First-principles data

1. monoclinic K3GdI6 (C2): r²SCAN+U ΔSCF, scaled to measurement estimated lowest 4f→5d absorption energy of Ce³⁺ 3.22 eV
2. monoclinic Lu4Al2O9 (P21/c): r²SCAN+U ΔSCF, scaled to measurement estimated lowest 4f→5d absorption energy of Ce³⁺ 3.13 eV
3. rhombohedral Ba9Y2Si6O24 (R-3): r²SCAN+U ΔSCF, scaled to measurement estimated lowest 4f→5d absorption energy of Ce³⁺ 3.21 eV
4. cubic Sr4Al6O12Te (I-43m): r²SCAN+U ΔSCF, scaled to measurement estimated lowest 4f→5d absorption energy of Ce³⁺ 3.65 eV
5. Sr3Sc4O9 (R3): PBEsol ΔSCF, scaled to measurement estimated lowest 4f→5d absorption energy of Ce³⁺ 2.91 eV
6. orthorhombic Gd2O2(CO3) (Cmcm): PBEsol ΔSCF, scaled to measurement estimated lowest 4f→5d absorption energy of Ce³⁺ 3.28 eV
7. monoclinic Gd2ICl5 (Pm): PBEsol ΔSCF, scaled to measurement estimated lowest 4f→5d absorption energy of Ce³⁺ 3.36 eV
8. orthorhombic Ca3PbSe4 (Pmmm): r²SCAN+U ΔSCF, scaled to measurement estimated lowest 4f→5d absorption energy of Ce³⁺ 2.66 eV
9. CaFe2O4-type SrY2O4, site: Sr: PBEsol ΔSCF, scaled to measurement estimated lowest 4f→5d absorption energy of Ce³⁺ 2.91 eV
10. Ca4MgAl2Si3O14 (P1): r²SCAN+U ΔSCF, scaled to measurement estimated lowest 4f→5d absorption energy of Ce³⁺ 3.46 eV
11. monoclinic Ba2SiS4 (P21/m): PBEsol ΔSCF, scaled to measurement estimated lowest 4f→5d absorption energy of Ce³⁺ 3.31 eV
12. pyrochlore Gd2Sn2O7: r²SCAN+U ΔSCF, scaled to measurement estimated lowest 4f→5d absorption energy of Ce³⁺ 3.26 eV
13. tetragonal LaMg2PN4 (I-42m): PBEsol ΔSCF, scaled to measurement estimated lowest 4f→5d absorption energy of Ce³⁺ 2.55 eV
14. monoclinic Sr2P2Se6 (P21/c): PBEsol ΔSCF, scaled to measurement estimated lowest 4f→5d absorption energy of Ce³⁺ 3.12 eV
15. triclinic NaGdF4 (P1): r²SCAN+U ΔSCF, scaled to measurement estimated lowest 4f→5d absorption energy of Ce³⁺ 5.04 eV
16. triclinic Sr3Al3N5 (P-1): PBEsol ΔSCF, scaled to measurement estimated lowest 4f→5d absorption energy of Ce³⁺ 2.33 eV